Calculated properties

formula & space group & method & result & measured \\
\hline
ZrSe$_{2}$S & P2$_{1}$/m, no. 11 & HSE06 & theoretical least direct gap 1.59 eV & - \\
RbAlSbCl$_{7}$ & Cc, no. 9 & PBE & theoretical least direct gap 4.25 eV & - \\
LiBaAs & P$\bar{6}$m2, no. 187 & HSEsol & theoretical least direct gap 1.13 eV; density 4.62 g/cm³; energy above competing phases 44 meV/atom & - \\
BaZn(BF$_{4}$)F$_{3}$ & P2$_{1}$/m, no. 11 & HSE06 & theoretical least direct gap 8.00 eV & - \\
Zn$_{2}$ThSiN$_{4}$ & I$\bar{4}$2m, no. 121 & HSE06 & theoretical least direct gap 2.83 eV; density 7.77 g/cm³; energy above competing phases 62 meV/atom & - \\
S$_{18}$Cl$_{2}$ & C2, no. 5 & r2SCAN+D4 & theoretical least direct gap 2.28 eV & - \\
KAgPdBr$_{6}$ & P2$_{1}$, no. 4 & HSE06 & theoretical least direct gap 1.54 eV & - \\
CaCdF4 & R-3m & HSE06 & theoretical least direct gap 6.48 eV & - \\
SnCl$_{2}$ & Cm, no. 8 & HSE06 & theoretical least direct gap 3.85 eV & SnCl2 (Pnma): band gap 3.9 eV (300 K, diffuse reflectance) \\
CsNaS & P4/nmm & HSE06 & theoretical least direct gap 3.57 eV; density 3.42 g/cm³; energy above competing phases -29 meV/atom & - \\
NaLaTi$_{2}$O$_{6}$ & Imm2, no. 44 & r2SCAN & theoretical least direct gap 2.47 eV & - \\
Na2BaGe4 & I-42m & HSE06 & theoretical least direct gap 1.36 eV & - \\
PbHgAu4S4 & C2 & HSE06 & theoretical least direct gap 1.76 eV & - \\
Cs$_{2}$LiLuF$_{6}$ & Fm$\bar{3}$m, no. 225 & HSE06 & theoretical least direct gap 9.41 eV & - \\
CsLiAu$_{2}$S$_{2}$ & Cmme, no. 67 & HSE06 & theoretical least direct gap 2.75 eV & - \\
Eu2SiO4 & P21/m & r2SCAN & theoretical least direct gap 0.51 eV & Eu2SiO4 (P21/c): band gap 2.5 eV (295 K, optical absorption edge) \\
Cs$_{2}$RbBiF$_{6}$ & Fm$\bar{3}$m, no. 225 & PBE0 & theoretical least direct gap 6.99 eV; density 4.62 g/cm³ & - \\
Cs2AgSbBr6 double perovskite & Fm-3m & HSE06 & theoretical least direct gap 2.66 eV & - \\
CNCl & Pmmn, no. 59 & HSE06+D3 & theoretical least direct gap 7.39 eV; density 1.66 g/cm³; energy above competing phases 486 meV/atom & - \\
SbSBr & Pnma & HSE06 & theoretical least direct gap 2.58 eV & band gap 2.22 eV (SbSI type) \\
La$_{2}$O$_{3}$ & R$\bar{3}$m, no. 166 & r2SCAN & theoretical least direct gap 4.62 eV & La2O3 (C-form, Ia-3): optical gap 5.6 eV (film, onset of strong absorption, UV absorption edge) \\
SbTeI & P3m1, no. 156 & HSE06 & theoretical least direct gap 1.23 eV & - \\
BiSbPoS2 & P21/c & HSE06 & theoretical least direct gap 1.50 eV & - \\
Sr$_{2}$CuF$_{6}$ & I4/mmm, no. 139 & r2SCAN & theoretical least direct gap 1.07 eV & - \\
ScO(OH) & Cmc21 & HSE06 & theoretical least direct gap 6.32 eV & - \\
BaAlBO4 & P63 & HSE06 & theoretical least direct gap 6.44 eV & - \\
KTaF6 & P-31c & HSE06 & theoretical least direct gap 8.82 eV & - \\
Ra3BaCo4O12 & Cm & r2SCAN+U & theoretical least direct gap 0.44 eV & - \\
RbNa$_{2}$AuS$_{2}$ & Pnnm, no. 58 & HSE06 & theoretical least direct gap 3.23 eV; density 3.91 g/cm³; energy above competing phases -17 meV/atom & - \\
(N$_{4}$H$_{4}$)(Cl$_{2}$)$_{2}$ & P$\bar{1}$, no. 2 & r2SCAN+rVV10 & theoretical least direct gap 2.28 eV & - \\
PaSe$_{2}$Cl & Cmcm, no. 63 & optB86b-vdW & theoretical least direct gap 0.37 eV & - \\
NaSrTaO4 & P4/nmm & HSE06 & theoretical least direct gap 3.88 eV; density 6.02 g/cm³; energy above competing phases 43 meV/atom & - \\